Q: What does rev-vdW-DF2 give for W3O5S4 (Amm2)?
A: The cell volume per atom is 20.9 A^3/atom.

Task: estimate the PET-OMat-S (machine-learned potential) result for V3Fe3Co2 (P-4m2).
Answer: cell volume per atom 11.8 A^3/atom

Q: What does PET-OMat-S (machine-learned potential) give for TiMo2 (I4/mmm)?
A: The cell volume per atom is 15.8 A^3/atom.

Task: estimate the LAK result for Ba2TaSnO6 (P4/mmm).
Answer: cell volume per atom 15.0 A^3/atom

Q: What does PBEsol give for Ti4Al2CN (P-3m1)?
A: The cell volume per atom is 13.3 A^3/atom.

Q: What does r2SCAN give for NaCa4AsO3 (P-6m2)?
A: The cell volume per atom is 23.3 A^3/atom.

Task: estimate the PET-MAD-S 1.6+D3(BJ) (machine-learned potential) result for In2AlP2As (Cm) (-1% axial strain in the [010] direction).
Answer: cell volume per atom 24.2 A^3/atom

Task: estimate the GFN1-xTB (tight binding) result for ordered WS1.5Se0.5 (P3m1).
Answer: cell volume per atom 17.4 A^3/atom

Q: What does AM05 give for Ta3Mo5 (Pmmm)?
A: The cell volume per atom is 16.0 A^3/atom.

When Cu2ZnSnS4 (I-4) is measured, the volume is 20.02 Å³/atom (293 K, diffraction).
Task: estimate the PBEsol result for Cu2ZnSnS4 (Pmn21).
Answer: cell volume per atom 19.4 A^3/atom

Q: What does LDA give for Y2CdTe4 (Fd-3m) (1.5 GPa)?
A: The cell volume per atom is 32.1 A^3/atom.

Q: What does PBE give for BaSnTi2O6 (P4/mmm)?
A: The cell volume per atom is 12.7 A^3/atom.

Task: estimate the PBE result for SnGeSi10 (Cm).
Answer: cell volume per atom 21.7 A^3/atom

Q: What does PET-OMAD-S (machine-learned potential) give for Hf2ZrTi2N5 (Imm2) (+2% biaxial strain in the (001) plane)?
A: The cell volume per atom is 11.0 A^3/atom.

Q: What does rev-vdW-DF2 give for GeGa2S4 (R-3m) (2 GPa)?
A: The cell volume per atom is 18.4 A^3/atom.

Task: estimate the PBEsol result for NiPd (P-6m2).
Answer: cell volume per atom 12.8 A^3/atom